First-principles data

## GaAuTe2 (P-3m1)
r2SCAN results
ΔHf: -0.05 eV/atom

## In3GaAs4 (P3m1)
PET-OMAD-S (machine-learned potential) results
volume per atom: 26.9 A^3/atom

## TaAlBa2O6 (Fm-3m)
PBEsol results
ΔHf: -3.12 eV/atom

## 2H-SiC
PBE results
remark: doubtful: it includes the strain energy of another functional's geometry
relative energy E_rel (reference: P3m1 structure): 2.45 meV/atom

## Re2Pt2Se7Te (Pm)
r2SCAN+rVV10 results
D(E) averaged from about 0.4 eV below to about 0.4 eV above EF: 0.548 states/eV per atom

## Sb3AlPAs3 (Pm)
SCAN results
remark: doubtful: it includes the strain energy of another functional's geometry
ΔHf: 0.01 eV/atom

## BaMg2P2 (P-3m1), +0.75% biaxial strain in the (0001) plane
LDA results
conduction-band effective mass: 0.38 m0

## SiGe3S8 (C2)
PBEsol results
volume per atom: 22.6 A^3/atom

## Ti2HfBa3O9 (Amm2)
LDA results
calculated bandgap energy: 2.47 eV

## InIr4Fe3 (Pmmm)
r2SCAN results
electronic density of states at the Fermi level N(EF): 0.659 states/eV per atom
spin polarization near the Fermi level: -75.98 %
max. atomic spin moment ms: 3.396 μB

## NbZrN2 (P4/mmm), uniaxial strain ∥ [100]: -1.5%
PET-MAD-S 1.6 (machine-learned potential) results
volume per atom: 11.4 A^3/atom

## AlInCu2O4 (P-3m1)
AM05 results
calculated bandgap energy: 0.72 eV

## SnTi2BaO6 (P4/mmm)
PBEsol results
calculated density: 6.061 g/cc
mean nearest-neighbour distance: 2.134 angstrom
unit-cell parameter a: 5.577 angstrom
c-axis length: 3.944 angstrom
average Ba-site bond length (12 nearest neighbors): 2.798 angstrom

## AlYIn2O6 (P3m1), at 9 GPa
r2SCAN results
unit-cell parameter a: 3.375 angstrom
c-axis length: 11.48 angstrom
calculated density: 6.474 g/cc
mean nearest-neighbour distance: 2.067 angstrom
average Al-site bond length (7 nearest neighbors): 2.153 angstrom

## SnSi5C6 (P31m)
PBE results
remark: without LO-TO splitting
highest optical phonon frequency at Γ: 848 1/cm

## fluorite-type CoSi2 (Fm-3m), +0.8% biaxial strain in the (110) plane
LDA results
volume per atom: 12.4 A^3/atom
measured: unstrained CoSi2 (Fm-3m): volume = 12.87 Å³/atom (diffraction)

## InZrHf (Ima2)
PET-OMAD-S (machine-learned potential) results
lowest ω_opt(Γ) (< 0 if imaginary): 55.34 1/cm

## SnZrPb2O6 (P4/mmm)
SevenNet-l3i5 (machine-learned potential) results
polycrystalline shear modulus in the Voigt-Reuss-Hill approximation: 74.01 GPa
Hill Young's modulus EH: 190.6 GPa
c11: 246.9 GPa
c12: 119.3 GPa
c13: 86.92 GPa
c33: 266.1 GPa

## SnPdSb2 (R3m), shear strain of +2.25% between the [11-20] and [1-100] directions
PBEsol results
D(E) averaged from about 0.2 eV below to about 0.2 eV above EF: 0.408 states/eV per atom
mean magnitude of the group velocity on the Fermi surface: 7.039 10⁵ m/s
strain energy Es: 0.413 meV/atom
σ_shear: 0.205 GPa

## AlIn2N2As (Pm), same cell size and shape as In2AlN2P
PBEsol results
D(E) averaged from about 0.4 eV below to about 0.4 eV above EF: 0.097 states/eV per atom

## wurtzite BAs
PW91 results
energy difference ΔE with respect to the zincblende phase: 10.37 meV/atom

## MoWS3Se, nanosheet, uniaxial strain of +0.8% in the sheet plane, transverse to the shortest primitive vector
r2SCAN results
unit-cell parameter a: 3.213 angstrom
cell parameter along the b axis: 5.612 angstrom
mean nearest-neighbour distance: 2.426 angstrom
vertical distance between the top and bottom atoms: 3.256 angstrom
smallest first-neighbour distance of molybdenum: 2.406 angstrom
longest Mo bond length in the first coordination shell: 2.543 angstrom

## VTi2HfO8 (Cm)
PBEsol results
volume per atom: 12.3 A^3/atom

## Ga2FeTe4 (P-42m), -1% biaxial strain parallel to (001)
PBE results
ε⊥ (normal to the (001) plane): 0.980 %